{"compound": "V3WO8", "space_group": "Cmmm", "system": "on the lattice of Nb3WO8", "method": "optB86b-vdW", "density of states within about 0.4 eV of the Fermi level [states/eV per atom]": 0.530, "spin polarisation near the Fermi level [%]": 79.42, "largest spin moment on one atom [μB]": 1.642}
{"compound": "Sn3Cu2Au", "space_group": "Cm, No. 8", "system": "under biaxial strain of +1.5% in the (001) plane, other dimensions fixed", "method": "r2SCAN+D3(BJ)", "density of states within about 0.4 eV of the Fermi level [states/eV per atom]": 0.348, "energy relative to the unstrained cell [meV/atom]": 5.392, "mean in-plane stress, positive in tension [GPa]": 2.861}
{"compound": "WRu11", "space_group": "R32", "method": "GGA-PBE", "density of states within about 0.4 eV of the Fermi level [states/eV per atom]": 0.904}
{"compound": "Fe2GeO4", "space_group": "Fd-3m, No. 227", "method": "GGA-PBE", "density of states within about 0.4 eV of the Fermi level [states/eV per atom]": 0.453, "spin polarisation near the Fermi level [%]": -98.86, "largest spin moment on one atom [μB]": 3.710, "experiment": "ordered moment = 4.05 μB (for Fe, 1.8 K, neutron powder diffraction)"}
{"compound": "Nb4CN3", "space_group": "P-6m2", "method": "LDA", "density of states within about 0.4 eV of the Fermi level [states/eV per atom]": 0.402}
{"compound": "Mo2Re2SSe7", "space_group": "P3m1", "system": "at 4 GPa", "method": "LDA", "density of states within about 0.4 eV of the Fermi level [states/eV per atom]": 0.551}
{"compound": "Pb2SiGe3", "space_group": "P3m1, No. 156", "system": "at the lattice parameters of Sn2SiGe3", "method": "GGA-PBEsol", "density of states within about 0.4 eV of the Fermi level [states/eV per atom]": 0.305}
{"compound": "Nb2S3Se", "space_group": "P3m1, No. 156", "system": "P3m1 ordered phase, 20% dissimilar pairs", "method": "GFN1-xTB (tight binding)", "density of states within about 0.4 eV of the Fermi level [states/eV per atom]": 1.020}
{"compound": "Hf2MoC3", "space_group": "P6_3mc, No. 186", "system": "under uniaxial strain of +3% in the [11-20] direction", "method": "GGA-PBE", "density of states within about 0.4 eV of the Fermi level [states/eV per atom]": 0.646}
{"compound": "MoWNb2S8", "space_group": "Cm, No. 8", "system": "uniaxial [001] strain of -4.5%, laterally clamped", "method": "PBE+D3(BJ)", "remark": "doubtful", "density of states within about 0.4 eV of the Fermi level [states/eV per atom]": 0.450}
{"compound": "HfZrNb2O8", "space_group": "P2", "method": "r²SCAN", "density of states within about 0.4 eV of the Fermi level [states/eV per atom]": 0.449}
{"compound": "NbZr6GeO16", "space_group": "C2, No. 5", "method": "GGA-PBEsol", "remark": "doubtful", "density of states within about 0.4 eV of the Fermi level [states/eV per atom]": 0.201}
{"compound": "Mo3TaS6Se2", "space_group": "Imm2, No. 44", "method": "GFN1-xTB (tight binding)", "density of states within about 0.4 eV of the Fermi level [states/eV per atom]": 0.357}
{"compound": "Pd7Se2", "space_group": "P2_1/c, No. 14", "system": "biaxial ε∥ = -3.6%, (010) plane", "method": "WC", "density of states within about 0.4 eV of the Fermi level [states/eV per atom]": 0.569}
{"compound": "Ga5Li2", "space_group": "P4/mbm, No. 127", "method": "AM05", "remark": "doubtful: the k-mesh, or the interpolation on it, may be too coarse", "density of states within about 0.4 eV of the Fermi level [states/eV per atom]": 0.318}
{"compound": "Pt7NiGe4Si4", "space_group": "Pm", "system": "+1.5% biaxial strain in the (001) plane", "method": "GGA-PBEsol", "density of states within about 0.4 eV of the Fermi level [states/eV per atom]": 0.285}
{"compound": "Re2W2S4TeSe3", "space_group": "Pm, No. 6", "system": "under an applied pressure of 1.5 GPa", "method": "PBE+D3(BJ)", "density of states within about 0.4 eV of the Fermi level [states/eV per atom]": 0.387}
{"compound": "Nb4Ta3ZrN8", "space_group": "P3m1, No. 156", "method": "LAK", "density of states within about 0.4 eV of the Fermi level [states/eV per atom]": 0.215}
{"compound": "MoSb2", "space_group": "Pnnm, No. 58", "method": "GGA-PBE", "density of states within about 0.4 eV of the Fermi level [states/eV per atom]": 0.851}
{"compound": "HgS", "space_group": "P3_121, No. 152", "method": "TPSS", "remark": "doubtful", "density of states within about 0.4 eV of the Fermi level [states/eV per atom]": 0.249}
{"compound": "CdS", "space_group": "P-6m2, No. 187", "method": "GGA-PBEsol", "density of states within about 0.4 eV of the Fermi level [states/eV per atom]": 0.204}
{"compound": "hcp Sn", "space_group": "P6_3/mmc, No. 194", "method": "r²SCAN", "density of states within about 0.4 eV of the Fermi level [states/eV per atom]": 0.528}
{"compound": "Ni4WNb3Si4", "space_group": "Pm, No. 6", "method": "GGA-PBE", "density of states within about 0.4 eV of the Fermi level [states/eV per atom]": 0.567}
{"compound": "Fe2WB3", "space_group": "Cmcm, No. 63", "method": "LDA", "density of states within about 0.4 eV of the Fermi level [states/eV per atom]": 0.758}
{"compound": "AlFe3H", "space_group": "Pm-3m, No. 221", "system": "ferromagnetic configuration", "method": "GGA-PBEsol", "density of states within about 0.4 eV of the Fermi level [states/eV per atom]": 0.770, "spin polarisation near the Fermi level [%]": -63.59, "largest spin moment on one atom [μB]": 2.062}
{"compound": "Ni5Pt4Fe2Mn", "space_group": "Pmmm, No. 47", "system": "under uniaxial strain of -2% in the [100] direction", "method": "GGA-PBEsol", "density of states within about 0.4 eV of the Fermi level [states/eV per atom]": 0.879, "spin polarisation near the Fermi level [%]": -30.74, "largest spin moment on one atom [μB]": 3.391, "energy relative to the unstrained cell [meV/atom]": 2.933, "uniaxial stress, positive in tension [GPa]": -3.600}
{"compound": "Ga9ScLu2", "space_group": "P-3m1, No. 164", "method": "RPBE", "density of states within about 0.4 eV of the Fermi level [states/eV per atom]": 0.378}
{"compound": "IrTaSi", "space_group": "Pnma, No. 62", "method": "LDA", "density of states within about 0.4 eV of the Fermi level [states/eV per atom]": 0.324}
{"compound": "MoReO6", "space_group": "P4/nmm, No. 129", "method": "GGA-PBEsol", "density of states within about 0.4 eV of the Fermi level [states/eV per atom]": 0.169}
{"compound": "Sn3TaS7Se", "space_group": "P3m1, No. 156", "method": "rev-vdW-DF2", "density of states within about 0.4 eV of the Fermi level [states/eV per atom]": 0.214}
{"compound": "GaInSbAs", "space_group": "Cm, No. 8", "method": "GGA-PBEsol", "density of states within about 0.4 eV of the Fermi level [states/eV per atom]": 0.085}
{"compound": "In3Co", "space_group": "P4_2/mnm, No. 136", "system": "biaxial ε∥ = -1.5%, (001) plane", "method": "GGA-PBEsol", "density of states within about 0.4 eV of the Fermi level [states/eV per atom]": 0.435, "energy relative to the unstrained cell [meV/atom]": 4.591, "mean in-plane stress, positive in tension [GPa]": -2.402}